Calculated properties

crystal & space group & system & functional & result & measured \\
\hline
Tl2CuScCl6 & Fm-3m & - & r2SCAN & net magnetization 0.0 μB/atom & - \\
CsNbS2 & R3m & - & r2SCAN & mass density 5.32 g/cm^3; energy above the convex hull of competing phases 140 meV/atom; cohesive energy 4.53 eV per atom & - \\
VRuAs & F4̄3m, #216 & - & r2SCAN & net magnetization 0.0 μB/atom & - \\
BaCdSiTe₄ & I4̄, #82 & - & r2SCAN+rVV10 & mass density 5.26 g/cm^3; energy above the convex hull of competing phases 19 meV/atom; cohesive energy 3.43 eV per atom & - \\
SrPd₂Ge₂ & I4/mmm, #139 & - & r2SCAN & mass density 7.44 g/cm^3; cohesive energy 4.28 eV per atom; N(EF) 0.533 per eV per atom & - \\
ScGa₂N₃ & Cmc2₁, #36 & - & HSE06 & calculated band gap 4.3 eV & - \\
Na₂Ga₂S₃ & C2/m, #12 & - & r2SCAN & high-frequency dielectric constant 4.82; frequency of the softest optical mode at the Brillouin-zone center 79 cm⁻¹; highest zone-centre vibrational frequency including the LO shift 365 cm⁻¹ & - \\
PbHfO₃ & R3c, #161 & start: r²SCAN & G0W0@r2SCAN & minimum direct band gap Eg (G0W0 on r2SCAN) 4.44 eV; ΔEg (direct minus fundamental, G0W0 from r²SCAN) 0.00 eV & PbHfO3 (perovskite, Pbam): band gap 3.4 eV (optical measurement) \\
Ag2WSe4 & I-42m & - & r2SCAN & electron effective mass for density of states calculations 2.11 m0; m*e along the lightest axis 0.86 m0; electron effective mass in the heaviest direction 2.59 m0; CB to CB+1 separation ΔE at the CBM k-point 0.09 eV; r²SCAN hole DOS mass mdh 3.29 m0; hole effective mass in the lightest direction 0.78 m0 & - \\
Ge₄Te₃I₂ & P3̄m1, #164 & - & r2SCAN+D4 with independent particles and r2SCAN+D4's gap, where absorption reaches 1 per μm & photon energy at α = 1 × 10⁴ cm⁻¹ 0.60 eV & - \\
BNH₂ & Cmc2₁, #36 & - & r2SCAN+D4 & mass density 1.83 g/cm^3; energy above the convex hull of competing phases 50 meV/atom & BNH2 (tetragonal, P41212): density 1.115 g/cm³ (115 K, calculated from lattice parameters) \\
Nb₉S & Amm2, #38 & - & r2SCAN, from the Fermi surface & average Drude plasma frequency 4.84 eV & - \\
KBrCl & I4/mmm, #139 & - & r2SCAN+rVV10 & maximum zone-center phonon frequency without the nonanalytic correction 254 cm⁻¹; Raman shift of the strongest line from 120 to 400 cm⁻¹ 181 cm⁻¹; Raman scattering efficiency of the strongest peak in the 120–400 cm⁻¹ range 2919.1 10⁻⁹ per cm and steradian; total Raman scattering efficiency in the 120–400 cm⁻¹ range (excluding LO modes) 4344.4 10⁻⁹ per cm and steradian; peak area of the strongest Raman mode in the 120–400 cm⁻¹ region normalized to the area of the entire spectrum 49 % & - \\
Na3SbS3 & R3m & - & DD-r2SCANH with spin-orbit coupling & calculated band gap 4.4 eV & - \\
SbOBr & Pmn2₁, #31 & - & r2SCAN+D4 & net magnetization 0.0 μB/atom & - \\
CaSnSb₂ & P4/mmm, #123 & - & PBEsol & cell volume per atom 30 A^3/atom & - \\